First-principles data

Task: estimate the DFT (PBEsol) result for Co2Ni3W2 in Cmmm.
Answer: formation energy 0.10 eV atom⁻¹

Q: What does rev-vdW-DF2 give for Hf4O4S3Te in Amm2?
A: The formation energy is -2.58 eV atom⁻¹.

Q: What does DFT (PBEsol) give for Au7Pt in I4/mmm?
A: The formation energy is 0.01 eV atom⁻¹.

Task: estimate the SevenNet-l3i5 (machine-learned potential) result for CrN4V3 in R-3m.
Answer: formation energy -0.89 eV atom⁻¹

Q: What does DFT (PBEsol) give for In2S2Se3 in Cm?
A: The formation energy is -0.34 eV atom⁻¹.

Task: estimate the SevenNet-0 (machine-learned potential) result for BaSrCu2S2F2 in P4mm.
Answer: formation energy -2.05 eV atom⁻¹

Q: What does HSE06 hybrid DFT give for LaN4Rb2Re in I-4?
A: The formation energy is -0.57 eV atom⁻¹.

Q: What does DFT-LDA give for PbSe3Sn in P4/mbm (remark: doubtful: it includes the strain energy of another functional's geometry)?
A: The formation energy is -0.16 eV atom⁻¹.

Task: estimate the r2SCAN meta-GGA result for Al2C3Nb2 in C2/m.
Answer: formation energy -0.12 eV atom⁻¹

Q: What does r2SCAN meta-GGA give for Al2CMo6 in I4/mmm (remark: doubtful: it includes the strain energy of another functional's geometry)?
A: The formation energy is -0.01 eV atom⁻¹.

Task: estimate the r2SCAN meta-GGA result for CNSn4Zr4 in C2/m.
Answer: formation energy 0.28 eV atom⁻¹

Task: estimate the MACE-MPA-0 (machine-learned potential) result for Al4CuNi3 in P2/m.
Answer: formation energy -0.48 eV atom⁻¹

Task: estimate the r2SCAN meta-GGA result for AsCuOPd in P4/nmm (remark: doubtful).
Answer: formation energy -0.36 eV atom⁻¹

Q: What does r2SCAN meta-GGA give for rhombohedral CaO4U?
A: The formation energy is -3.55 eV atom⁻¹.
As measured, it has a formation enthalpy of -2002 kJ/mol, or -3.458 eV/atom.

Task: estimate the DFT-LDA result for Ba2Al7Sn in P-4m2 (remark: doubtful: it includes the strain energy of another functional's geometry).
Answer: formation energy -0.31 eV atom⁻¹

Task: estimate the MACE-MPA-0 (machine-learned potential) result for Ag2CoY3 in P4/mmm.
Answer: formation energy -0.27 eV atom⁻¹

Task: estimate the DFT (PBEsol) result for As3Hg2Sr2 in C2/m.
Answer: formation energy -0.66 eV atom⁻¹

Task: estimate the DFT (PBEsol) result for Al5PAs3Sb in C222 (C2 order with 40% unlike pairs).
Answer: formation energy -0.37 eV atom⁻¹

Q: What does DFT (PBEsol) give for Ca3Nb2O9Ti in P-3m1?
A: The formation energy is -2.95 eV atom⁻¹.

Task: estimate the DFT-LDA result for CuScSeTe in R3m.
Answer: formation energy -0.73 eV atom⁻¹

Q: What does r2SCAN meta-GGA give for CuMo in Pmma?
A: The formation energy is 0.25 eV atom⁻¹.

Q: What does r²SCAN+rVV10 give for Cu3TeO3F3 in R3?
A: The formation energy is -1.21 eV atom⁻¹.

Q: What does DFT (PBEsol) give for BiLi in R-3m?
A: The formation energy is -0.36 eV atom⁻¹.

Task: estimate the HSE06 hybrid DFT result for Ag3OPTe3 in Cm.
Answer: formation energy -0.33 eV atom⁻¹